Q: What does PW91 give for hcp ruthenium?
A: The calculated Eg is 0.00 eV.
Experimentally, it has a band gap of 0 eV (a metal, no gap).

Task: estimate the r2SCAN meta-GGA result for a free-standing 2D crystal of S1 Te1 W1.
Answer: calculated Eg 1.35 eV

Q: What does GW (G0W0@PBE) give for NaLiNb2O6 [R3]?
A: The calculated Eg is 4.62 eV.

Task: estimate the HSE06 hybrid DFT result for a free-standing 2D crystal of CdBr2 (cadmium bromide) (two layers, parallel, Br over Br).
Answer: calculated Eg 4.33 eV